First-principles data

| formula | symmetry | case | functional | remark | result | measured |
|---|---|---|---|---|---|---|
| In3Al2PSb4 | R3m | (11-20) surface, 8.8 Å film | PBEsol | - | surface energy 0.5 J/m² | - |
| La3In2 | Immm | (010) surface, 3.7 Å film | r2SCAN | - | theoretical band gap 0.0 eV | - |
| BaCaCuO3(100) surface | C2/m | slab thickness = 12.4 Å | HSE06 | - | theoretical band gap 0.0 eV | - |
| Ta2PdS6 | C2/m | - | r2SCAN | - | density of states within about 0.4 eV of the Fermi level 0.099 states/eV per atom | - |
| monoclinic wolframite scandium orthoniobate | - | Ru replacing Sc (Ru(Sc)), 1/4 substitution | r2SCAN+D3(BJ) | doubtful | theoretical widest gap near the Fermi level 1.149 eV | undoped ScNbO4 (monoclinic wolframite-type, P2/c): band gap = 4.8 eV (powder, UV-vis diffuse reflectance) |
| FrLiHgSe2(100) surface | I-4m2 | slab thickness = 6.6 Å | PBEsol | - | surface energy 0.4 J/m² | - |
| Ag2In5Sn | Cm | - | PBEsol | - | lattice constant a 21.35 Å; lattice constant b 3.195 Å; lattice constant c 5.568 Å; density 8.214 g/cm³; mean distance to the nearest neighbour 2.929 Å; β of the conventional cell 104.7 ° | - |
| In2GeTe(110) surface | I-42d | slab thickness = 9.0 Å | LDA | doubtful: it includes the strain energy of another functional's geometry | surface energy 0.5 J/m² | - |
| Ca2Pd2In3(110) surface | C2/m | slab thickness = 8.0 Å | PBEsol | doubtful | density of states within about 0.2 eV of the Fermi level 0.509 states/eV per atom | - |
| Sn4S3SeTe4 | P3m1 | neutral Sn monovacancy (V(Sn)) (site 1 of 4), periodic cell with 36 atoms | HSE06+D3(BJ) | - | density of states within about 0.4 eV of the Fermi level 0.170 states/eV per atom | - |
| TiTaSi4 | F222 | neutral Ti monovacancy (V(Ti)), periodic cell with 36 atoms | PBEsol | - | density of states within about 0.4 eV of the Fermi level 0.307 states/eV per atom | - |
| Y2CrCo2Al | C2/m | - | PET-OMat-S (machine-learned potential) | - | volume 17 Å³ per atom | - |
| Ge7Si9 | Cm | neutral Si vacancy (site 1 of 9), 48-atom cell, Si-rich | LDA | doubtful: it includes the strain energy of another functional's geometry | formation energy 3.1 eV | - |
| Sn4Si4C5Ge3 | P1 | - | HSE12s | doubtful | density of states within about 0.4 eV of the Fermi level 0.079 states/eV per atom | - |
| Ga4Al3N5P2 | Cm | neutral Al vacancy (site 1 of 3), 28-atom cell | PBEsol | - | theoretical gap between filled and empty levels 0.000 eV | - |
| ScPd6Sn2 | P-62m | (10-10) surface, 12.9 Å film | SCAN+rVV10 | doubtful: it includes the strain energy of another functional's geometry | surface energy 1.4 J/m² | - |